DFT results

hexagonal Ti-Ga compound Ti₂Ga (P6₃/mmc), at 5 GPa; GGA-PBE; density of states within about 0.2 eV of the Fermi energy 1.065 states/eV per atom
monoclinic tantalum vanadium molybdenum oxide TaVMoO₈ (Cm), -2.25% biaxial strain in the (010) plane; MACE-MPA-0 (machine-learned potential); volume 13.5 Å^3/atom
rhombohedral Ga₂PSb (R3m), at 8 GPa; LDA; lowest Γ-point phonon frequency excluding acoustic modes (imaginary reported as negative) 40.67 1/cm
tetragonal Fe-Pt compound FePt₂ (I4/mmm), on the lattice of FeNi2; GGA-PBE; calculated electronic band gap 0.00 eV
orthorhombic cobalt iron boride CoFeB (Ima2); AM05; magnetic moment per atom 0.97 Bohr magnetons per atom
trigonal tin hafnium oxide SnHf₃O₈ (P3m1), -3% biaxial strain in the (10-10) plane; GGA-PBEsol (remark: doubtful); harmonic mean of the directional hole effective masses 1.832 m0; strain energy 11.58 meV atom⁻¹
Mo (P63/mmc); GGA-PBE; volume 16.1 Å^3/atom; vs expt.: Mo (Im-3m): volume 15.58 Å³/atom (diffraction)
tetragonal Ga₂NP (P-4m2); LDA (remark: without LO-TO splitting); ω_max(Γ) 506 1/cm
hexagonal WNb₂CN₂ (P-6m2); MACE-MPA-0 (machine-learned potential) (remark: without LO-TO splitting); ω_max(Γ) 567 1/cm
PtIrGeSi (Pm); GGA-PBEsol; formation enthalpy -0.62 eV/atom
tetragonal aluminum gallium phosphide AlGaP₂ (P4/mmm); GGA-PBEsol; volume 16.3 Å^3/atom
Cu2InGaO4 (P-3m1); r²SCAN; conduction-band effective mass 0.47 m0